First-principles data

Q: What does DFT-PBE give for GdPd3 (Pm-3m, No. 221)?
A: The net magnetic moment μ is 0.00 μB/atom.
In experiments on it, the saturation moment per atom is 1.75 μB (cubic AuCu3 type, 1.8 K, isothermal magnetisation).

Q: What does DFT-r2SCAN give for Tl3VO4 (P213)?
A: The net magnetic moment μ is 0.00 μB/atom.

Q: What does r2SCAN+rVV10 give for PbCdCl4 (I41/amd, No. 141)?
A: The net magnetic moment μ is 0.00 μB/atom.

Task: estimate the DFT-r2SCAN result for Rb3Lu(PO4)2 (P-3m1).
Answer: net magnetic moment μ 0.00 μB/atom

Q: What does DFT-r2SCAN give for antiperovskite Mn3HgN?
A: The net magnetic moment μ is 0.73 μB/atom.

Task: estimate the DFT-r2SCAN result for Co6NiRh (Fm-3m, No. 225).
Answer: net magnetic moment μ 1.63 μB/atom

Task: estimate the DFT-PBE result for CaCu2 (P6/mmm, No. 191).
Answer: net magnetic moment μ 0.00 μB/atom

Task: estimate the DFT-r2SCAN result for Ba7MnHgGe (P4/nmm).
Answer: net magnetic moment μ 0.04 μB/atom